| crystal | symmetry | case | theory | remark | atomic volume [Å³ per atom] | experiment |
|---|---|---|---|---|---|---|
| hcp Ti | - | -1.6% equibiaxial strain in (0001) | GFN1-xTB (tight binding) | - | 17.9 | unstrained Ti (P63/mmc): volume 17.64 Å³/atom (diffraction) |
| InN | - | - | PET-MAD-S 1.6 (machine-learned potential) | - | 15.5 | volume 15.39 Å³/atom (diffraction) |
| alpha-Sn | Fd-3m | -1% uniaxial strain along [111] | DFT-PBEsol | - | 34.8 | unstrained Sn (Fd-3m): volume 34.19 Å³/atom (diffraction) |
| Ru3Cu | #187 | - | DFT-PBE | - | 13.5 | - |
| β-cristobalite SiO2 | I-42d | at 2 GPa | PET-OMat-S (machine-learned potential) | - | 14.4 | SiO2 (P3221) at ambient pressure: volume 12.56 Å³/atom (diffraction) |
| NbAlC2 | #156 | - | DFT-PBEsol | doubtful: the cell's symmetry or starting geometry may have kept it from a lower structure | 12.2 | - |
| ordered Ta0.25Nb0.75C | #221 | - | DFT-PBE | - | 11.2 | - |
| rock-salt BaS | - | -1% equibiaxial strain in (001) | DFT-PBEsol | - | 31.3 | unstrained BaS (Fm-3m): volume 32.58 Å³/atom (diffraction) |
| cubic Li3Sb | - | +0.8% equibiaxial strain in (001) | PBEsol+D3(BJ) | - | 16.2 | unstrained Li3Sb (Fm-3m): volume 17.64 Å³/atom (diffraction) |
| CoRuAl2 | #123 | 1:1 superlattice | DFT-r2SCAN | - | 12.3 | - |
| HfTiCN | #156 | - | DFT-PBEsol | - | 11.2 | - |
| Nb2Fe2SbAs | #115 | - | PET-OMAD-S (machine-learned potential) | - | 16.1 | - |